| Formula | Symmetry | System | Functional | Remark | Calculated bandgap [eV] | observed |
|---|---|---|---|---|---|---|
| hexagonal diamond Si | P63/mmc, No. 194 | -0.5% uniaxial strain along [0001] | DFT (PBEsol) | - | 0.27 | unstrained Si (4-layer polytype, P63/mmc): band gap = 1.2 eV (optical transmission) |
| trigonal N6 Ti1 W5 | P3m1, No. 156 | - | HSE06 hybrid DFT | - | 0.00 | - |
| gamma-WO3 | - | - | HSE06 hybrid DFT | doubtful: the cells may differ in a second way, such as a distortion that only some of them made, so their differences needn't come from the stated change | 2.85 | band gap = 2.68 eV (bulk) |
| rhombohedral Ga5 In2 Sb7 | R3m, No. 160 | - | HSE06 hybrid DFT | - | 0.27 | - |
| rhombohedral ordered In0.4Al0.6N | R3m, No. 160 | at 5 GPa | HSE06 hybrid DFT | - | 2.18 | - |
| Au2TiAl | P4/mmm | - | HSE06 hybrid DFT | - | 0.00 | - |
| orthorhombic La1 Si3 | Pmmn, No. 59 | - | SOGGA | - | 0.00 | - |
| orthorhombic Co4 Hf1 Nb1 Si4 | Cmmm, No. 65 | - | HISS | - | 0.00 | - |
| orthorhombic S | C2221, No. 20 | - | HSEsol | - | 2.62 | S (Fddd): band gap = 2.6 eV (300 K) |
| Cs2SrI3Cl | Immm | - | r2SCAN meta-GGA | - | 4.58 | - |
| tetragonal Ca1 Ga3 Mg1 | I-4m2, No. 119 | on the lattice of CaZnGa3 | HSE06 hybrid DFT | - | 0.00 | - |
| CaS3 | Aea2 | - | HSE06 hybrid DFT | - | 2.04 | - |